DFT results

ScZrRuCo (P4mm), -1.2% biaxial strain in the (100) plane by PET-OMat-S (machine-learned potential) → volume 16 Å³/atom
tetragonal Pd-Al compound Pd5Al (P4/mmm) by PBEsol → volume 14 Å³/atom
tetragonal yttrium platinum germanide (YPt2Ge2) (I4/mmm) by WC → volume 18 Å³/atom
monoclinic La-Tl-Al compound La3Tl2Al (C2/m) by r²SCAN → volume 30 Å³/atom
trigonal scandium oxide (Sc6O) (P-31m), -4.5% uniaxial strain along [0001] by r2SCAN+D3(BJ)-ATM → volume 20 Å³/atom
orthorhombic Mg-Pd-Sn compound Mg2Pd2Sn (Immm) by HISS → volume 19 Å³/atom
tetragonal Zr-W-Pt compound Zr6WPt (I4/mmm), -0.8% uniaxial strain along [110] by GAM → volume 21 Å³/atom
rhombohedral barium bismuthate (R-3), +0.8% uniaxial strain along [0001] by PBEsol → volume 16 Å³/atom [experimental value: unstrained BaBiO3 (R-3): volume = 16.58 Å³/atom (diffraction)]
monoclinic Ga5P2AsBi2 (C2) by PBEsol → volume 25 Å³/atom
trigonal Ba-Mg-Cu-Bi compound Ba3Mg2Cu2Bi4 (P-3m1) by r²SCAN → volume 32 Å³/atom
CrVO4-type indium phosphate (Cmcm) by r2SCAN+D3(BJ) (remark: doubtful: it relaxed to a cell whose proportions differ from the given one's by over 8%) → volume 11 Å³/atom [experimental value: volume = 11.75 Å³/atom (diffraction)]
α-As2Te3 (C2/m) by LDA → volume 28 Å³/atom [experimental value: volume = 28.45 Å³/atom (diffraction)]